Computed values

Calculations on BaAs2O6 (space group C2) with r2SCAN+rVV10 yield a bulk modulus of 58 GPa.
Calculations on tetragonal Mn2Si3 (manganese silicide) (space group P-4c2) with r2SCAN yield a volume of 12.5 A^3/atom.
With linear response in r2SCAN, we obtain for monoclinic intermetallic ZnGa7 (space group Pm) (spin-orbit: if heavy) an electron-phonon coupling parameter λel-ph of 0.40.
Calculations on the (120) face of orthorhombic SrLaRh2O6 (strontium lanthanum rhodium oxide) (space group Pmn2_1) with r2SCAN yield a surface energy of 1.40 J m⁻².
With TASK, we obtain for Ba2Zn2ClF7 (space group P21/m) a theoretical TASK band gap indirectness (E_dir − Eg) of 0.00 eV.
Calculations on rhombohedral Ag2Sn2Te3 (silver tin telluride) (space group R-3m) with r2SCAN+rVV10 yield a formation enthalpy of -0.18 eV atom⁻¹.
Calculations on orthorhombic Fr4SF2 (space group Cmmm) with r2SCAN+rVV10 yield a theoretical Eg (direct) of 2.10 eV.
Calculations on monoclinic Ga12ZnAs2Se13 (space group Cm) with r2SCAN yield a shear modulus μ of 19 GPa and a Young's modulus of 47 GPa.
With r2SCAN+rVV10 with the gap of HSE06, with independent particles, we obtain for monoclinic Sb8O8BrCl3F4 (space group Pm) an extinction coefficient k of the film at 193 nm of 1.00 and a n_film(193 nm) of 2.10.
Calculations on α-SnSe (space group Pnma) with r2SCAN+rVV10 yield a bulk modulus of 30 GPa. In the lab, SnSe (Pnma) shows a bulk modulus of 31 GPa (isothermal).
With HSE06+D3, we obtain for orthorhombic Mo3SeS5 (space group Pna2_1) a volume of 17.0 A^3/atom.
With r2SCAN+rVV10, we obtain for monoclinic DyTlI3Br (space group Pc) a bulk modulus of 16 GPa.
Calculations on hexagonal NaLiC12 (sodium lithium carbide) (space group P-6m2) with r2SCAN yield a magnetic moment per atom of 0.00 μB per atom.
Calculations on Na6LiSc14As7S14 (space group P-3) with r2SCAN+rVV10 yield a magnetic moment per atom of 0.00 μB per atom.
Calculations on monoclinic AlWO4 (aluminum tungsten oxide) (space group C2/m) (temperature: 300) with Boltzmann equation in PET-MAD, on a structure that the potential relaxed and DFT didn't yield a fractional contribution of the wave-like channel to κph at T = 300 K from the BTE using a machine-learning potential (MLP) of 1.48 %, a four-phonon scattering fraction for heat-carrying phonons at 300 K (BTE, MLIP) of 2.7 %, a phonon mean-free-path at a normalised accumulated thermal conductivity of 0.5 at 300 K (Peierls–Boltzmann equation, ML interatomic potential) of 63.0 nm, a κL along a at 300 K (MLIP, BTE) of 25.14 W/(m K), a κph,b (300 K, MLIP + BTE) of 41.34 W/(m K) and a c-axis phonon thermal conductivity κph at T = 300 K (Boltzmann transport equation, MLFF) of 23.39 W/(m K).
With r2SCAN, we obtain for monoclinic CdZnAs4 (cadmium zinc arsenide) (space group Pc) a formation enthalpy of -0.17 eV atom⁻¹.